| compound | symmetry | case | lab value | theory | remark | result |
|---|---|---|---|---|---|---|
| Ba₂Mo₂NO₅ | No. 123 | - | - | LDA | - | average DOS within approximately ±0.2 eV of the Fermi level 0.257 states/eV per atom |
| CuAg₆Bi₂ | No. 189 | - | - | PBEsol | doubtful: the k-mesh, or the interpolation on it, may be too coarse | average DOS within approximately ±0.2 eV of the Fermi level 0.286 states/eV per atom |
| USi3 | Pm-3m | +1.5% biaxial strain in the (001) plane | - | OFR2 | - | average DOS within approximately ±0.2 eV of the Fermi level 0.763 states/eV per atom; mean Fermi velocity ⟨vF⟩ 4.169 10⁵ m/s; energy difference ΔE with respect to the unstrained lattice 5.584 meV per atom; avg. in-plane stress (+ = tension) 3.841 GPa |
| Sn₂S | No. 194 | - | - | HSE06 | - | average DOS within approximately ±0.2 eV of the Fermi level 0.306 states/eV per atom |
| Fe3NiS6 | R-3 | - | - | LDA | - | average DOS within approximately ±0.2 eV of the Fermi level 1.010 states/eV per atom; spin polarization near the Fermi level -31.35 %; maximum site-projected spin moment 0.632 μ_B |
| Ti3Cu4 | I4/mmm | +2.4% biaxial strain in the (001) plane | unstrained Ti3Cu4 (I4/mmm): ordered moment = 0.17 μB (single crystal, for Ti, 5 K, single-crystal neutron diffraction) | r2SCAN | - | average DOS within approximately ±0.2 eV of the Fermi level 0.387 states/eV per atom; spin polarization near the Fermi level -10.42 %; maximum site-projected spin moment 0.383 μ_B; energy difference ΔE with respect to the unstrained lattice 10.53 meV per atom; avg. in-plane stress (+ = tension) 5.230 GPa |
| Ti₄AuC₂As | No. 187 | - | - | vdW-DF2 | - | average DOS within approximately ±0.2 eV of the Fermi level 0.771 states/eV per atom |
| RuAl4Ni5 | P3m1 | - | - | HSE06 | - | average DOS within approximately ±0.2 eV of the Fermi level 0.334 states/eV per atom; spin polarization near the Fermi level -22.03 %; maximum site-projected spin moment 1.150 μ_B |
| Ta₃Ni₄ | No. 139 | - | - | PBEsol | - | average DOS within approximately ±0.2 eV of the Fermi level 0.513 states/eV per atom |
| Sc₃Ir₂Hg₃ | No. 189 | - | - | LDA | - | average DOS within approximately ±0.2 eV of the Fermi level 0.647 states/eV per atom |
| Pd₄Cu₃Ge | No. 139 | +2.4% biaxial strain in the (001) plane, other dimensions held | - | r²SCAN-L | - | average DOS within approximately ±0.2 eV of the Fermi level 0.336 states/eV per atom |
| Pt₄Au₃Sn | No. 139 | on the lattice of Pt4Cu3Sn | - | PBEsol | - | average DOS within approximately ±0.2 eV of the Fermi level 0.321 states/eV per atom |
| WIrCoCu | No. 216 | at 4 GPa | - | r2SCAN | - | average DOS within approximately ±0.2 eV of the Fermi level 0.539 states/eV per atom; mean Fermi velocity ⟨vF⟩ 3.168 10⁵ m/s; spin polarization near the Fermi level 65.18 %; maximum site-projected spin moment 1.375 μ_B |
| AlBiS | Cmc21 | -3% biaxial strain in the (001) plane | - | r2SCAN | - | average DOS within approximately ±0.2 eV of the Fermi level 0.126 states/eV per atom; avg. in-plane stress (+ = tension) -3.161 GPa |
| Cs2PtF5 | P4/mmm | - | - | mTASK | - | average DOS within approximately ±0.2 eV of the Fermi level 0.056 states/eV per atom |
| In4NPBi2 | P3m1 | at 4 GPa | - | PBEsol | doubtful | average DOS within approximately ±0.2 eV of the Fermi level 0.416 states/eV per atom |